[vdW-DF-cx] wurtzite InP (space group P63mc), (10-10) surface, 10.8 Å film: theoretical bandgap energy = 1.0 eV [experiment: InP (P63mc): band gap 1.42 eV (nanostructure, 300 K, photoluminescence)]